Computed values

formula  symmetry  system  method  remark  result  experimental value
ScCdRbN₂  P4̄m2  on the lattice of RbMgScN2  DFT-PBE  -  directionally averaged hole effective mass (harmonic mean) 1.478 mₑ  -
V₂Ba₃O₅F₂  I4/mmm  -  PBE+U  -  magnetic moment 0.00 μB/atom  -
CuNiRh₂  Cm  -0.75% uniaxial strain along [100]  DFT-PBE  -  density of states N(E) averaged over approximately EF ± 0.2 eV 1.438 states/eV per atom; average vF 2.041 10⁵ m/s  -
rock-salt lithium hydride  -  -  DFT-PBEsol  without LO-TO splitting  maximum zone-center phonon frequency (no LO-TO splitting) 629 cm⁻¹  highest zone-centre phonon = 592 cm⁻¹ (zone-centre TO phonon)
w-boron nitride  P6₃mc  +2.4% uniaxial strain along [1-100], other dimensions held  revPBE  -  directionally averaged hole effective mass (harmonic mean) 0.696 mₑ; total energy per atom referenced to zero strain 9.255 meV/atom; stress along the uniaxial loading direction (positive for tension) 20.38 GPa  -
LaGe3  Pm-3m  -  DFT (LDA)  doubtful  average vF 6.035 10⁵ m/s  -
LaCuOSe (lanthanum copper oxyselenide)  P4/nmm  +1% uniaxial strain along [100]  DFT-PBEsol  -  average volume per atom 17.5 Å3/atom  unstrained LaCuOSe (P4/nmm): volume = 18.19 Å³/atom (diffraction)
Ni₂LaP₂  I4/mmm  -  SevenNet-0 (machine-learned potential)  -  average volume per atom 15.5 Å3/atom  volume = 15.47 Å³/atom (diffraction)
CuCaP  P6₃/mmc  -  DFT (LDA)  -  density of states N(E) averaged over approximately EF ± 0.2 eV 0.161 states/eV per atom  -
Al₃Mn₆TaAs₃  P6̄m2  -3.6% biaxial strain in the (0001) plane, other dimensions held  MACE-MPA-0 (machine-learned potential)  -  total energy per atom referenced to zero strain 23.90 meV/atom; avg. in-plane stress (+ = tension) -8.713 GPa  -
PbAu₂  Fd3̄m  -  SCAN  -  calculated energy gap 0.00 eV  band gap = 0 eV (a metal, no gap)
TaNi₃Li₂O₈  R3̄m  -  PBE+U  -  largest single-site spin moment (m_max) 1.420 μ_B  -
Si₆GeC₅  P31m  -  PBEsol+D3(BJ)  -  average electron effective mass 0.34 mₑ  -
GeHfO₃  Amm2  -  DFT-PBE  -  average electron effective mass 0.57 mₑ  -
NbTaLi₂O₆  R3  -  DFT (r2SCAN)  -  average volume per atom 11.2 Å3/atom  -
LiMnO₂ (lithium manganese(III) oxide)  Pmmn  +1.5% biaxial strain in the (010) plane  PET-OMat-S+D3(BJ) (machine-learned potential)  -  total energy per atom referenced to zero strain 3.414 meV/atom; avg. in-plane stress (+ = tension) 3.713 GPa  -
Al₆P₃As₂Sb  C2  +3.6% shear strain between [010] and [001]  GLLB-SC  -  directionally averaged hole effective mass (harmonic mean) 0.324 mₑ  -
SnMg₂SiAs₄  I4̄  -  SevenNet-0 (machine-learned potential)  without LO-TO splitting  maximum zone-center phonon frequency (no LO-TO splitting) 330 cm⁻¹  -
ordered Ta₀.₅Nb₀.₅P  P4/mmm  -  PET-OMat-S (machine-learned potential)  -  B0 176 GPa  -
Li2GaAlGe2  Ima2  -  DFT-PBE  -  energy relative to the ordered R3m structure -0.068 meV/atom  -
ordered Ta₀.₂Nb₀.₈N  Cm  -3% biaxial strain in the (001) plane  DFT-PBEsol  -  density of states N(E) averaged over approximately EF ± 0.2 eV 0.107 states/eV per atom; total energy per atom referenced to zero strain 47.07 meV/atom; avg. in-plane stress (+ = tension) -24.81 GPa  -
ZnNiS₂  C2/m  -  PW91  -  enthalpy of formation -0.39 eV per atom  -
Ga5P3As2  Cm  -  PET-OMat-S (machine-learned potential)  -  θD from elastic constants 370.3 K  -
ordered Cu₂Sb₀.₂₅As₀.₇₅  Amm2  -  PET-OMAD-S (machine-learned potential)  -  enthalpy of formation 0.02 eV per atom  -